Simulation summary

Within r2SCAN+SOC, ZrNbGaC [P6₃mc, #186] is found to have a volume of 15.6 A^3/atom.
Cd₃HgZn₂Te₆ [P3m1, #156] (external pressure of 1 GPa) was studied in HSE, where its volume equals 32.5 A^3/atom.
Within optB86b-vdW, V₂CGa [R3̄m, #166] is found to have a volume of 11.9 A^3/atom.
Within optB86b-vdW, MoPt3 [I4/mmm] is found to have a volume of 15.2 A^3/atom.
NbSi [Fm3̄m, #225] was studied in r²SCAN, where its volume equals 16.9 A^3/atom.
Cd₂Zn₄SeS₅ [P1, #1] was studied in PBEsol+D3, where its volume equals 20.8 A^3/atom.
Within GGA-PBEsol, LiPdGa₂ [Fm3̄m, #225] is found to have a volume of 14.1 A^3/atom. Experimentally, it has a volume of 13.87 Å³/atom (diffraction).
Within rev-vdW-DF2, B₆Ge [R3̄m, #166] is found to have a volume of 9.6 A^3/atom.